compound; symmetry; system; method; remark; result; expt.
BiGeSb₃Te₇; P3m1, no. 156; -; PBE0@PBE; doubtful: the step to a band edge, which was taken from another method's bands, may not hold here; calculated bandgap 0.82 eV; -
famatinite-type AsCu₃Se₄; -; +3% uniaxial strain along [100], other dimensions held; r²SCAN; -; "mean nearest-neighbor separation 2.416 angstrom; minimum first-shell distance around As 2.477 angstrom; maximum first-shell As–neighbour separation r_max 2.477 angstrom"; -
NbO₄W; Pmn2₁, no. 31; -; GGA-PBE; -; electronic density of states near the Fermi level (within about 0.4 eV) 0.431 states/eV per atom; -
LiCr2InF8; I422; no spin; revPBE; -; calculated bandgap 0.00 eV; -
InS; Fm-3m; on the lattice of InSe; r²SCAN; without LO-TO splitting; highest optical phonon frequency at Γ 46 cm^-1; unstrained InS (Pnnm): highest zone-centre phonon 317.6 cm⁻¹ (single crystal, 300 K, Raman scattering)
HfSi₄Ti₃; Pm, no. 6; -3% biaxial strain in the (001) plane; LDA; -; "electronic density of states near the Fermi level (within about 0.2 eV) 0.299 states/eV per atom; energy difference ΔE with respect to the unstrained lattice 25.94 meV per atom; half-trace of the in-plane stress tensor (compression negative) -9.466 GPa"; -
BiMg₂N₄Sb; I4̄m2, no. 119; -; PET-OMat-S (machine-learned potential); without LO-TO splitting; highest optical phonon frequency at Γ 436 cm^-1; -
Ag2Hg; P6/mmm; -; GGA-PBE; -; cell volume per atom 19.6 A^3/atom; -
Se₃Te₂Zn₅; Imm2, no. 44; +2% uniaxial strain along [001]; r²SCAN; -; "harmonic average of the effective mass of holes over crystal directions 0.386 m0; energy difference ΔE with respect to the unstrained lattice 1.474 meV per atom; uniaxial stress (+ tensile, − compressive) 0.978 GPa"; -
BaO₉SnSr₂Ti₂; P3m1, no. 156; +3% biaxial strain in the (11-20) plane; GGA-PBE; -; lattice strain Δd/d_0 of the (112̄0) planes -1.562 %; -
AsPRb₂V; Immm, no. 71; at 1.5 GPa; GGA-PBE; -; net spin moment 0.40 μB per atom; -
Hf3SSe5; P3m1; -; LDA; doubtful: the gap is so narrow that the bands may be inverted; harmonic average of the effective mass of holes over crystal directions 0.243 m0; -
HfO₈Ti₃; Immm, no. 71; +3.6% biaxial strain in the (001) plane; GFN1-xTB (tight binding); -; m_e* 1.51 m0; -
HgBa2FeO4; P4/mmm; -; GGA-PBEsol; doubtful; "electronic density of states near the Fermi level (within about 0.2 eV) 0.216 states/eV per atom; DOS spin polarization near E_F -20.49 %"; -
Ge₂NbReSi₂; Cm, no. 8; -; MACE-MPA-0 (machine-learned potential); without LO-TO splitting; highest optical phonon frequency at Γ 298 cm^-1; -
PdPt₂; P3̄m1, no. 164; -; WC; -; "electronic density of states near the Fermi level (within about 0.2 eV) 1.897 states/eV per atom; average v_F 3.483 10⁵ m/s"; -